Crystal & Symmetry & experiment & Method & Remark & Result \\
\hline
GdCd$_4$O(BO$_3$)$_3$ & No. 8 & - & r2SCAN+D4 & in its own antiferromagnetic order & net spin moment 0.00 μB/atom \\
triclinic CuWO$_4$ & No. 2 & bulk modulus = 139 GPa (triclinic cuproscheelite, high-pressure powder x-ray diffraction) & DFT-HSE06 & - & bulk modulus B 99 GPa \\
Ru2VSi & Fm-3m & - & AM05 & - & average volume per atom 12.6 Å³/atom \\
rock-salt SrTe & No. 225 & - & r2SCAN+D3 & - & average volume per atom 37.0 Å³/atom \\
RbSc(SeO$_3$)$_2$ & No. 186 & a = 5.593, c = 12.233 Å (298 K, diffraction) & DFT-HSE06 & - & cell parameter a 5.608 angstrom; lattice constant c 12.724 angstrom \\
wurtzite ZnS & - & volume = 19.81 Å³/atom (diffraction) & SCAN & - & average volume per atom 19.4 Å³/atom \\
hexagonal LaBr$_3$ & No. 176 & formation enthalpy = -904.3 kJ/mol (298.15 K, quoted from Cordfunke and Konings' critical assessment) & PET-OMat (a learned potential that was trained on PBE), at its own relaxed structure and not DFT's & - & formation energy per atom -2.03 eV per atom \\
PrNi & No. 63 & volume = 22.06 Å³/atom (diffraction) & vdW-DF3-opt2 & - & average volume per atom 21.7 Å³/atom \\